First-principles data

Calculations on Ti$_3$HfCN$_3$ (space group No. 160) (under biaxial strain of +4.5% in the (0001) plane, other dimensions fixed) with r²SCAN yield a calculated E$_{gap}$ of 0.00 eV. With vdW-DF-cx, we obtain for Fe$_3$Ni$_4$Hg (space group No. 47) ((001) in-plane biaxial strain of +1.6%) a calculated E$_{gap}$ of 0.00 eV. With PBE+U+D3(BJ), we obtain for InCu7O4 (space group R-3m) (at 8 GPa) a calculated E$_{gap}$ of 0.00 eV. Calculations on LiAlH4 (space group P-43m) with rSCAN yield a calculated E$_{gap}$ of 4.37 eV. Calculations on PtNi$_3$Ge$_4$ (space group No. 6) ((001) in-plane biaxial strain of +3%) with vdW-DF-cx yield a calculated E$_{gap}$ of 0.00 eV. Calculations on rhombohedral germanium selenide with HSE06@PBE yield a calculated E$_{gap}$ of 0.43 eV. Measurements on GeSe (Pnma) find a band gap of 1.0 eV (single crystal, optical absorption). With LDA, we obtain for TiCrC$_2$ (space group No. 166) ((0001) in-plane biaxial strain of +1.5%) a calculated E$_{gap}$ of 0.00 eV. With PBEsol, we obtain for an isolated sheet of tungsten sulfoselenide a calculated E$_{gap}$ of 1.82 eV. With PBEsol, we obtain for Cu$_3$O$_2$Se (space group No. 187) (under an applied pressure of 2.5 GPa) a calculated E$_{gap}$ of 0.00 eV. With RPBE, we obtain for WGePbO$_6$ (space group No. 3) (under an applied pressure of 2 GPa) a calculated E$_{gap}$ of 3.21 eV. With PBE+rVV10L, we obtain for AlBAs$_2$ (space group No. 187) (remark: doubtful: it relaxed to a cell whose proportions differ from the given one's by over 8%) a calculated E$_{gap}$ of 0.00 eV. With GW (G0W0 from PBE), we obtain for tungsten disulfide (space group No. 194) (+1.5% strain along the [1$\bar{1}$00] axis, no transverse cell relaxation) a calculated E$_{gap}$ of 1.36 eV. Experimentally, WS2 (layered van der Waals crystal, P63/mmc) has a band gap of 1.4 eV (300 K, ionic liquid-gated ambipolar transistor transfer curves). Calculations on ScTaGe$_4$ (space group No. 22) with LDA yield a calculated E$_{gap}$ of 0.00 eV. With HSE06, we obtain for GaBP$_2$ (space group No. 115) (under an applied pressure of 15 GPa) (remark: doubtful: the step to a band edge, which was taken from another method's bands, may not hold here) a calculated E$_{gap}$ of 0.63 eV. Calculations on CdIn$_2$Se$_2$Te$_2$ (space group No. 5) ([100] axis strained uniaxially by -1.5%) with HSE06 yield a calculated E$_{gap}$ of 1.19 eV. Calculations on AuPdSn$_2$ (space group No. 164) with LAK yield a calculated E$_{gap}$ of 0.00 eV. Calculations on ordered Al$_{0.5}$In$_{0.5}$GaO$_3$ (space group No. 164) with HSE06@PBE yield a calculated E$_{gap}$ of 3.79 eV. Calculations on YIn2AlN4 (space group P2/m) with LDA yield a calculated E$_{gap}$ of 0.46 eV. Calculations on ordered Ga$_{0.5}$In$_{0.5}$As (space group No. 156) with HSE03 yield a calculated E$_{gap}$ of 0.28 eV. Experimentally, Ga0.5In0.5As (alloy) has a band gap of 0.8 eV (polycrystal, 100 K, direct, n = 5e16 to 2.5e18 cm-3, photoconductivity). Calculations on Cu$_5$NiO$_8$ (space group No. 166) with PBEsol yield a calculated E$_{gap}$ of 0.00 eV. Calculations on an isolated sheet of aluminum monoselenide (constrained to the GaSe lattice) with PBE0@PBE yield a calculated E$_{gap}$ of 3.33 eV. With LAK, we obtain for ScLuTa2O8 (space group Imm2) a calculated E$_{gap}$ of 3.80 eV. Calculations on TaSi$_3$C$_4$ (space group No. 156) ([11$\bar{2}$0] axis strained uniaxially by -0.8%) with GFN1-xTB (tight binding) yield a calculated E$_{gap}$ of 0.00 eV. Calculations on lithium ditungstate (space group No. 2) ((001) in-plane biaxial strain of -1%) with HSE06@PBE yield a calculated E$_{gap}$ of 5.34 eV. Measurements on unstrained Li2W2O7 (P-1) find a band gap of 4.03 eV (powder, UV-Vis diffuse reflectance).